First-principles data

Experimentally, Ti (phase not stated) has a mean surface energy of 1.69 J/m² (solid-vapor, at the melting point). With vdW-DF-cx, we obtain for fcc Ti (111) (14.2 Å thick layer) (remark: doubtful: it includes the strain energy of another functional's geometry) a γ$_{surf}$ of 2.10 J/m2.
With PBEsol+D3(BJ), we obtain for Cd4P6ICl [C2] a directional harmonic mean hole mass ⟨1/m$_{h}$*⟩⁻¹ of 0.489 m0.
With PBE+D3, we obtain for chlorine incorporated on the tellurium sublattice (site 2 of 4) in ordered In$_{0.25}$Ga$_{0.75}$Te [P3m1] (with 25% chlorine) (remark: doubtful: the moment doesn't fit the electron count, so bands are partly filled on this k-mesh) a calculated gap between the highest occupied and lowest unoccupied levels of 0.000 eV.
With HSE06, we obtain for a neutral gallium vacancy (site 1 of 3) in Ga$_{7}$Te$_{10}$ [R32] (supercell of 34 atoms) a calculated widest band gap in the vicinity of the Fermi level of 1.043 eV, a calculated gap between the highest occupied and lowest unoccupied levels of 0.140 eV, a total spin moment per cell of 1 μ_B and a largest on-site spin moment of 0.105 μ_B.
With MACE-MPA-0 (machine-learned potential), we obtain for the (11-20) surface of In2BAs3 [P3m1] (6.0 Å film) a γ$_{surf}$ of 0.13 J/m2.
Calculations on a neutral Cu-on-Co antisite in CoCuAl2 [P4/mmm] (32-atom cell, from the pure elements) with r²SCAN (remark: doubtful: it includes the strain energy of another functional's geometry) yield a formation energy of 1.32 eV.
With PET-OMAD-S (machine-learned potential), we obtain for Ga2TeS2 [P1] a bulk modulus K of 27 GPa.
With PBEsol, we obtain for TiNbRu$_{2}$ [Fm-3m] a density of states N(E) averaged over approximately E$_{F}$ ± 0.4 eV of 0.810 states/eV per atom.
Calculations on L10 FePt (110) [P4/mmm] (5.7 Å thick layer) with LDA yield a net magnetic moment μ of 1.67 μB per atom.
Calculations on Cu2Sb-type MnAlGe (100) [P4/nmm] (7.7 Å thick layer) with PBEsol yield an average distance from each atom to its closest neighbor of 2.478 Å, a vertical distance between the film's topmost and bottommost nuclei of 6.093 Å and a closest atom–atom distance of 2.441 Å.
Calculations on SnGeSb2 [R3m] with PBE (remark: doubtful) yield a density of states N(E) averaged over approximately E$_{F}$ ± 0.4 eV of 0.393 states/eV per atom.
With PBE, we obtain for V substituting for Mo in TaMoS4 [P-6m2] (under -1.2% of biaxial strain in the (0001) plane, 1 in 4) (remark: doubtful: it includes the strain energy of another functional's geometry) an energy of substitution of 0.06 eV.
Measurements on Sb2S3 (Pnma) find a = 11.311, b = 3.836, c = 11.227 Å (300 K, powder XRD, on the paper's own axes). With PBE+D3(BJ), we obtain for Sb2S3 [Pnma] a lattice parameter along the a axis of 11.16 Å, a b-axis length of 3.842 Å and a unit-cell edge length c of 10.91 Å.
Calculations on a neutral arsenic vacancy (next to 1 Al and 3 Ga) in GaAl$_{4}$P$_{3}$As$_{2}$ [Cm] (30-atom supercell, referenced to the pure elements) with PBEsol yield a formation energy of 3.25 eV.
Calculations on Mg$_{2}$Cd$_{2}$Se$_{3}$Te [P3m1] with PET-MAD-S 1.6 (machine-learned potential) yield a ΔH$_{f}$ of -1.02 eV/atom.
With HSE06@PBE, we obtain for the (001) surface of rock-salt MgS [Fm-3m] (12.9 Å film) a calculated bandgap energy of 3.81 eV.
With PBEsol, we obtain for FeB (001) [Cmcm] (4.4 Å thick layer) a γ$_{surf}$ of 3.50 J/m2.
Calculations on a 2D form of BAs [P3m1] (3 monolayers) with rev-vdW-DF2 yield an average distance from each atom to its closest neighbor of 1.956 Å, a z$_{max}$ − z$_{min}$ of the atomic positions of 7.428 Å and an average layer spacing d$_{avg}$ of 3.689 Å.
With PBEsol, we obtain for GaAl$_{4}$PSb$_{4}$ (11-20) [R3m] (6.4 Å thick layer) an average distance from each atom to its closest neighbor of 2.567 Å, a vertical distance between the film's topmost and bottommost nuclei of 4.947 Å and a closest atom–atom distance of 2.325 Å.
In the lab, bulk AlP (F-43m) shows a smallest direct gap of 3.56 eV (300 K). Calculations on 2H-AlP (10-10) (16.7 Å thick layer) with HSE06 yield a calculated minimum direct energy gap of 2.684 eV.
Calculations on arsenic incorporated on the phosphorus sublattice (next to 3 Ru and 6 Zr) in h-ZrRuP (with 16.7% arsenic) with PBE yield a density of states N(E) averaged over approximately E$_{F}$ ± 0.4 eV of 0.544 states/eV per atom.
Calculations on NaAuSe (11-20) [P6$_{3}$/mmc] (4.4 Å thick layer) with r2SCAN+D3(BJ) yield a γ$_{surf}$ of 0.52 J/m2.
Calculations on a neutral arsenic-on-tungsten antisite (6-fold site) in W$_{2}$As$_{3}$ [C2/m] (supercell of 30 atoms) with PBEsol yield an average outward displacement of the defect's nearest neighbors of 0.076 Å and a maximum host-atom displacement of 0.380 Å.
With SevenNet-l3i5 (machine-learned potential), we obtain for InGa2AlO6 [R3] an elastic-constant Debye temperature T$_{D}$ of 561.1 K.
With PBE, we obtain for Ga2AlPAs2 [C2] (remark: doubtful: it includes the strain energy of another functional's geometry) a ΔH$_{f}$ of -0.41 eV/atom.
Calculations on Ti2Cl3I3 [Pm] with PBE+D3(BJ) yield a mean I–neighbor distance (2 nearest neighbors) of 2.779 Å.
With revTPSS, we obtain for a neutral tin vacancy in ordered Sn$_{0.125}$Si$_{0.375}$Ge$_{0.5}$ [R3m] (32-atom supercell, referenced to the pure elements) (remark: doubtful: it includes the strain energy of another functional's geometry) a formation energy of 1.30 eV.
Calculations on a (001)-oriented film of Fe$_{4}$Ni (approximately 7 Å thick, with W on the outermost Fe sites) with PBE yield an average distance from each atom to its closest neighbor of 2.482 Å, a z$_{max}$ − z$_{min}$ of the atomic positions of 5.778 Å and a substituent–host NN distance in the slab of 2.523 Å.
With PBE, we obtain for the (11-20) surface of TiHfCN [R3m] (7.8 Å film) a work function of 2.99 eV.
Calculations on iodine incorporated on the tellurium sublattice in MnTe [P6$_{3}$/mmc] (on 1 of 16 sublattice sites) with LDA yield a lattice parameter along the a axis of 4.047 Å, a unit-cell edge length c of 5.235 Å, a ⟨d$_{NN}$⟩ (dopant site, 6-fold coordination) of 2.807 Å and a volume change per atom of 1.259 %.
With PBE, we obtain for N substituting for O (site 1 of 3) in WIr3O8 [Cmmm] (1 in 16) a lattice parameter along the a axis of 6.480 Å, a b-axis length of 6.569 Å, a unit-cell edge length c of 6.312 Å, a ⟨d$_{NN}$⟩ (dopant site, 3-fold coordination) of 1.929 Å and a volume change per atom of -0.016 %.
With PET-OMat-S (machine-learned potential), we obtain for a sheet of Ni2PClBr2 [Pmm2] (1 layer) (remark: doubtful: it includes the strain energy of another functional's geometry) a ΔH$_{f}$ of -0.35 eV/atom.